Simulation summary

Compound, Space group, Theory, Formation energy from the elements [eV/atom], experimental value
PbTe3, P4/nmm, r²SCAN+rVV10, -0.15, -
pure-silica zeolite A (SiO2), -, r2SCAN meta-GGA, -3.00, "SiO2 (alpha, P3121): formation enthalpy -910.94 kJ/mol (298 K)"
LiScP2S6, P-31c, r²SCAN+rVV10, -1.02, -
Li2MgGeBr6, R3, r²SCAN+rVV10, -1.34, -
Cs2KPtO2, Pnnm, r²SCAN+rVV10, -1.06, -
Li2UTiS4, P2/m, r2SCAN meta-GGA, -1.67, -
ZrCoSi3, Cmmm, r2SCAN meta-GGA, -0.62, -
YCo2NiGa4, R-3m, r2SCAN meta-GGA, -0.37, -
Ra2MgWO6, Fm-3m, r2SCAN meta-GGA, -2.91, -
Li2AlF6, P42/mnm, r2SCAN meta-GGA, -3.06, -
LaAuSe2, Pbcm, r²SCAN+rVV10, -1.48, -
ZrTaRu2, Fm-3m, r2SCAN meta-GGA, -0.52, -
ZnFe4F12, C2/m, r²SCAN+U, -2.54, -
Nb2Cr3Al, R-3m, r2SCAN meta-GGA, -0.03, -
C7H6N2O3S2, C2/c, r²SCAN+rVV10, -0.34, -
Mn2IrGe, P4/mmm, r2SCAN meta-GGA, -0.35, -
SrPdCuAs2, P4/nmm, r2SCAN meta-GGA, -0.72, -
K4Ce3S8, R-3m, r²SCAN+rVV10, -1.80, -
TlPu2F7, Cmmm, r2SCAN meta-GGA, -3.62, -
FePdTe4, P2/m, r²SCAN+rVV10, -0.18, -
Ni9ZnSi2, P4/mmm, r2SCAN meta-GGA, -0.33, -
LaYRhGa, Amm2, r2SCAN meta-GGA, -0.74, -
Ti2WGa2, P4/mbm, r2SCAN meta-GGA, -0.35, -
Na6MnBr6Cl2, Fm-3m, r²SCAN+U+rVV10, -1.76, -
Cd(BF4)F, C2/c, r2SCAN meta-GGA, -2.80, -
La5Sb3, P63/mcm, r²SCAN+rVV10, -1.19, "formation enthalpy -853.7 kJ/mol (300 K, direct-reaction isoperibol calorimetry)"
RbBaZnF6, Imma, r2SCAN meta-GGA, -2.94, -
SrRh3Sb2, C2/m, r2SCAN meta-GGA, -0.67, -
La6Ir3Sb, P21/m, r2SCAN meta-GGA, -0.89, -
MnBO3, P-1, r²SCAN+U, -2.33, -
Ca3PbTi4O12, Pm, r2SCAN meta-GGA, -3.20, -
Ag5Si2Te7, C2, r²SCAN+rVV10, -0.06, -